Simulation summary

PBE gives the (11-20) In2PAs surface (#156) (10.7 Å thick layer) a mean distance to the nearest neighbour of 2.581 Å, a distance between the film's outermost nuclei of 9.184 Å and a shortest distance between two atoms of 2.517 Å.
PET-OMAD-S (machine-learned potential) gives InGa5As2P4 (#1) a bulk modulus of 70 GPa.
r²SCAN predicts that the (11-20) surface of ZrWC2 (P-6m2) (6.2 Å film) has a work function of 3.71 eV.
SevenNet-l3i5 (machine-learned potential) predicts that Ga2AlN3 (P3m1) has a volume of 11.4 Å³/atom.
PET-OMAD-S (machine-learned potential) gives the In_Mg defect in C14 Laves phase MgZn2 (1 in every 12 substituted) a substitution energy of 0.56 eV.
PBEsol predicts that the Si_Ga defect in Al3Ga2N5 (#166) (25% Si-doped) has a lattice constant a of 2.880 Å, a lattice constant c of 36.76 Å, a mean distance from the doped site to its 6 nearest neighbours of 1.978 Å and a change in volume per atom of 1.301 %.
As measured, Ni2In3 (P-3m1) has a = 4.387, c = 5.295 Å (diffraction). PBEsol gives Ni2In3 (#164) a lattice constant a of 4.352 Å and a lattice constant c of 5.285 Å.
PBEsol predicts that the Zr_Fe^{×} defect (9-fold site) in Zr3Fe4Sb2 (#157) (cell size N_atoms = 27) has a mean outward shift of the defect site's first shell of neighbours of 0.197 Å and a largest shift of a host atom of 0.311 Å.
r²SCAN predicts that Hf3Zr5C2N6 (Pm) has a formation energy of -1.80 eV/atom.
rev-vdW-DF2 predicts that a 2D slab of titanium oxybromide (#59) (1-layer) has a mean distance to the nearest neighbour of 2.215 Å, a height between the outermost atoms of 5.161 Å, a lattice constant a of 3.370 Å and a lattice constant b of 4.048 Å.
PET-OMat-S (machine-learned potential) predicts that MnFeNi2 (#119) (remark: not the ground state; without LO-TO splitting) has a highest zone-center phonon frequency of 264 cm-1.
r²SCAN gives ε-tantalum nitride (#189) a density of states within about 0.2 eV of the Fermi level of 0.086 states/eV per atom.
PBE gives the Te_Cl defect (next to 1 Li) in Cs2LiInCl4 (#99) (1 in every 16 substituted) a net spin moment of the cell of 1.004 μB and a largest spin moment on one atom of 0.426 μB.
LDA predicts that the Ta_W defect in WMoSe2S2 (#187) (1 in every 4 substituted) (remark: doubtful: it includes the strain energy of another functional's geometry) has a substitution energy of -0.88 eV.
PBEsol+D3(BJ) gives Ge substituting for Ga (site 1 of 4) in Ga4Te2SeS (P3m1) (1 in 16) (remark: doubtful: the moment doesn't fit the electron count, so bands are partly filled on this k-mesh) a net spin moment of the cell of 0.557 μB and a largest spin moment on one atom of 0.104 μB.
PBE predicts that the (110) Pb2MgSeTe2 surface (#107) (9.4 Å thick layer) has an electron affinity of 3.77 eV.
PET-MAD-S 1.6 (machine-learned potential) predicts that the (010) h-TiAl2 surface (6.1 Å thick layer) has a surface energy of 1.73 J/m2.
PBEsol predicts that a (10-10) thin film of chromium monotelluride (approx. thickness 10 Å, S instead of the outermost Te) has a work function of 4.58 eV.
HSE06@PBE gives ZnGa2S2Se2 (#35) a calculated widest gap near the Fermi level of 2.393 eV and a calculated gap between filled and empty levels of 2.393 eV.
HSE03 predicts that Sc3InN4 (#139) has a calculated band gap of 1.40 eV.
r²SCAN predicts that a (100) thin film of PdPtS2 (thickness ≈ 9 Å, indexed as {101} in the underlying tetragonal cell, Te substituted for the outermost S) has a work function of 4.84 eV.
PW91 gives the (11-20) surface of Hg2PBr (R3m) (4.3 Å film) an ionization energy of 5.88 eV.
PBE gives the Si_Ge^{×} defect in GeSi7 (#215) (32-site supercell, μ_Ge at the Ge-rich limit) a formation energy of -0.09 eV.
PET-OMat-S (machine-learned potential) gives the Cd_Zn^{×} defect (site 2 of 2) in CdZnS2 (#156) (pure-element reservoirs, 32-atom supercell) a formation energy of 0.28 eV.